Calculated properties

Crystal	Space group	System	Functional	Remark	Enthalpy of formation [eV atom⁻¹]	experiment
cubic Cl6 Cs2 Pt1	#225	-	DFT (r2SCAN)	doubtful: it includes the strain energy of another functional's geometry	-1.52	-
orthorhombic Ag2 W3	#69	-	DFT (PBEsol)	-	0.27	-
monoclinic ZrO₂	#14	-	DFT (PBE)	doubtful: it includes the strain energy of another functional's geometry	-3.45	formation enthalpy -258.5 kcal/mol (monoclinic, 298 K)
Ti2N2ClBr	Pmm2	sheet, 1 layer	MACE-MPA-0+D3(BJ) (machine-learned potential)	-	-1.59	-
orthorhombic Hf1 Nb3 O8	#71	-	DFT (r2SCAN)	-	-2.99	-
ZrMn₂ Laves phase	-	-	DFT (PBE)	doubtful: it includes the strain energy of another functional's geometry	-0.20	formation enthalpy -66.6 kJ/mol (high-temperature drop calorimetry)
tetragonal Hf1 O6 Pb2 Zr1	#123	-	MACE-MPA-0 (machine-learned potential)	-	-2.62	-
tetragonal Ba1 Hf1 O6 Sr1 Ti1	#129	-	DFT (PBE)	doubtful: it includes the strain energy of another functional's geometry	-3.31	-
cubic LaH₃	-	-	DFT (r2SCAN)	doubtful: it includes the strain energy of another functional's geometry	-0.68	-
monoclinic C5 Hf2 Nb2 Ta1	#12	-	PET-OMat-S (machine-learned potential)	-	-0.77	-
TiS2	P-3m1	sheet, 1 layer	vdW-DF2	doubtful: it includes the strain energy of another functional's geometry	-1.42	-
monoclinic Hf1 N6 Ta5	#12	-	SevenNet-0 (machine-learned potential)	-	-1.17	-
AgSO3F	C2/m	-	PBE+D3(BJ)	-	-1.19	-
high tridymite (SiO₂)	-	-	SCAN	doubtful: it includes the strain energy of another functional's geometry	-3.07	SiO2 (phase not stated): formation enthalpy -3.15 eV/atom
rock-salt TiN	-	-	PET-OMat-S (machine-learned potential)	-	-1.78	formation enthalpy -336 kJ/mol (NaCl type, 298 K)
orthorhombic Ga2 Nb1 Sb2 Sc1	#38	-	MACE-MPA-0 (machine-learned potential)	-	-0.32	-